Computed values

Crystal, Symmetry, System, Functional, Remark, Result, experiment
orthorhombic Sc2AgGa3, Pmm2, under 12 GPa, PET-OMat-S (machine-learned potential), -, lowest optical phonon at the zone centre (negative if imaginary) 79.39 cm⁻¹, -
tetragonal Mg2Ti3Ag, P4/mmm, -, DFT (PBEsol), doubtful: it relaxed to a cell whose proportions differ from the given one's by over 8%, lowest optical phonon at the zone centre (negative if imaginary) 109.5 cm⁻¹, -
Ga4AlSb5, Imm2, -, r2SCAN meta-GGA, -, lowest optical phonon at the zone centre (negative if imaginary) 50.06 cm⁻¹; mean lattice thermal conductivity at 300 K 34.09 W/(m K); mean lattice thermal conductivity at 300 K with a single isotope of each element 34.75 W/(m K), -
tetragonal PdAuSn4, P4/mmm, -, SevenNet-l3i5 (machine-learned potential), -, lowest optical phonon at the zone centre (negative if imaginary) 23.69 cm⁻¹, -
orthorhombic CuI, Cmme, -, r²SCAN+D3(BJ), -, lowest optical phonon at the zone centre (negative if imaginary) -58.58 cm⁻¹, -
cubic Y6AlGaN2, Fm-3m, strained +4.5% in shear between [110] and [001], r2SCAN meta-GGA, -, lowest optical phonon at the zone centre (negative if imaginary) 42.81 cm⁻¹, -
YRuCu, Imma, "+2% biaxial strain in the (001) plane, other dimensions held", r2SCAN meta-GGA, -, lowest optical phonon at the zone centre (negative if imaginary) 106.9 cm⁻¹, -
LiAlS2, P-4m2, -, DFT (PBEsol), -, lowest optical phonon at the zone centre (negative if imaginary) 134.4 cm⁻¹; mean lattice thermal conductivity at 300 K 29.85 W/(m K); lattice thermal conductivity across the c axis at 300 K 37.56 W/(m K); lattice thermal conductivity along the c axis at 300 K 14.42 W/(m K); mean lattice thermal conductivity at 300 K with a single isotope of each element 30.52 W/(m K); mean electronic relative permittivity 4.403, -
ZrAl3-type Pd3In, -, (100) plane strained biaxially by -1%, PET-MAD-S 1.6 (machine-learned potential), -, lowest optical phonon at the zone centre (negative if imaginary) 92.74 cm⁻¹, -
rhombohedral Ge6SiC, R3m, -1% uniaxial deformation along [0001], r2SCAN meta-GGA, -, lowest optical phonon at the zone centre (negative if imaginary) 58.38 cm⁻¹, -
hexagonal Ti3ZnO, P63/mmc, -, DFT (PBEsol), -, lowest optical phonon at the zone centre (negative if imaginary) -130.4 cm⁻¹, -
AgGa5Te8, P-42m, -, PET-OMat-S (machine-learned potential), -, lowest optical phonon at the zone centre (negative if imaginary) 32.77 cm⁻¹; mean lattice thermal conductivity at 300 K 1.905 W/(m K); lattice thermal conductivity across the c axis at 300 K 2.328 W/(m K); lattice thermal conductivity along the c axis at 300 K 1.060 W/(m K); mean lattice thermal conductivity at 300 K with a single isotope of each element 1.924 W/(m K), "AgGa5Te8 (I41/a): thermal conductivity 0.54 W/(m K) (polycrystal, 295 K, laser flash)"
rhombohedral Mg3ZnS4, R-3m, constrained to the Mg3ZnSe4 lattice, PET-MAD-S 1.6 (machine-learned potential), -, lowest optical phonon at the zone centre (negative if imaginary) -67.32 cm⁻¹, -
monoclinic TaSb4, C2/c, -, PET-OMat-S (machine-learned potential), -, lowest optical phonon at the zone centre (negative if imaginary) 44.81 cm⁻¹, -
orthorhombic TiTa3Si2, Fmm2, (001) plane strained biaxially by +1%, r2SCAN meta-GGA, -, lowest optical phonon at the zone centre (negative if imaginary) 111.6 cm⁻¹, -
rhombohedral BaSr2Ga4O9, R32, -, DFT (PBEsol), -, lowest optical phonon at the zone centre (negative if imaginary) -143.2 cm⁻¹; mean electronic relative permittivity 4.501; long-wavelength refractive index (mean over directions) 2.122; birefringence (extraordinary less ordinary index) 0.045, -